Simulation summary

r²SCAN predicts that LaFeNiAs₂ (lanthanum iron nickel arsenide) [I-4m2, #119] has a mean atomic volume of 18.2 Å^3/atom.

r²SCAN predicts that Ca4Al3Sn [Pmm2] has a mean atomic volume of 29.1 Å^3/atom.

r2SCAN+rVV10 gives GaC₅NH₅I₃ [P-1, #2] a mean atomic volume of 18.4 Å^3/atom. In the lab, it shows a volume of 18.78 Å³/atom (123 K, diffraction).

r2SCAN+U gives CdNiGe2O6 [C2/c] a mean atomic volume of 11.7 Å^3/atom.

r2SCAN+U predicts that Ba₃FeSb₂O₉ [C2/m, #12] has a mean atomic volume of 13.8 Å^3/atom.

r2SCAN+U predicts that Ba3U2PuO9 [Cm] has a mean atomic volume of 17.4 Å^3/atom.

r²SCAN gives Hf₄FeCo₃ intermetallic [I4/mmm, #139] a mean atomic volume of 15.8 Å^3/atom.

r2SCAN+rVV10 predicts that C₁₅H₁₅N₃O₅ [P-1, #2] has a mean atomic volume of 9.0 Å^3/atom.

r²SCAN predicts that HfMnGa₂ intermetallic [Pnma, #62] has a mean atomic volume of 16.1 Å^3/atom.

r2SCAN+rVV10 gives YbTc₂O₈ (ytterbium technetium oxide) [P-3m1, #164] a mean atomic volume of 14.8 Å^3/atom.

r²SCAN predicts that La2PdGa3Ge4 [P-4m2] has a mean atomic volume of 20.6 Å^3/atom.

r²SCAN predicts that SrPd₃Ga₂ intermetallic [P6/mmm, #191] has a mean atomic volume of 18.4 Å^3/atom.

r²SCAN predicts that Rb6O [P63/m] has a mean atomic volume of 69.0 Å^3/atom.

r²SCAN predicts that ZnGeO₃ [Amm2, #38] has a mean atomic volume of 14.2 Å^3/atom.

r²SCAN predicts that Ta₄GaC₂As [P-6m2, #187] has a mean atomic volume of 14.2 Å^3/atom.

r2SCAN+rVV10 predicts that Si₃Cl₈ [F-43c, #219] has a mean atomic volume of 27.8 Å^3/atom.

r2SCAN+rVV10 predicts that Ra₄VN₄ (radium vanadium nitride) [P-1, #2] has a mean atomic volume of 24.2 Å^3/atom.

r²SCAN gives Na2Pd2USe4 [C2/m] a mean atomic volume of 22.6 Å^3/atom.

r²SCAN predicts that SrCuAl₂ intermetallic [Cmcm, #63] has a mean atomic volume of 21.7 Å^3/atom.

r2SCAN+rVV10 predicts that Sn₂TeI₂ [R-3m, #166] has a mean atomic volume of 37.1 Å^3/atom.

r²SCAN predicts that VCrMnIr [F-43m] has a mean atomic volume of 13.6 Å^3/atom.

r²SCAN gives LaCu₂In₂ intermetallic [C2/m, #12] a mean atomic volume of 21.6 Å^3/atom.

r²SCAN gives Ca₅YGa₆ intermetallic [Immm, #71] a mean atomic volume of 24.0 Å^3/atom.

r²SCAN predicts that LiSrBiS3 [P21/m] has a mean atomic volume of 24.2 Å^3/atom.

r2SCAN+rVV10 predicts that Tl₂PuSnSe₄ (thallium plutonium tin selenide) [P2/m, #10] has a mean atomic volume of 29.0 Å^3/atom.

r2SCAN+rVV10 predicts that Rb₂KLuCl₆ (rubidium potassium lutetium chloride) [Fm-3m, #225] has a mean atomic volume of 32.4 Å^3/atom.

r²SCAN gives ZrF₄ (zirconium fluoride) [P4₂/m, #84] a mean atomic volume of 12.1 Å^3/atom. In the lab, it shows a volume of 12.04 Å³/atom (293 K, diffraction).

r²SCAN gives CaIrSn₂ intermetallic [Cmcm, #63] a mean atomic volume of 22.2 Å^3/atom.

r²SCAN predicts that LaPtGa intermetallic [P6₃/mmc, #194] has a mean atomic volume of 22.8 Å^3/atom.

r²SCAN gives K₃TlY₂O₆ (potassium thallium yttrium oxide) [C2/m, #12] a mean atomic volume of 15.9 Å^3/atom.

r²SCAN predicts that Ba₉Mg₄N (barium magnesium nitride) [I4/m, #87] has a mean atomic volume of 45.6 Å^3/atom.

r²SCAN gives La₂Cu₃In intermetallic [Fmmm, #69] a mean atomic volume of 23.2 Å^3/atom.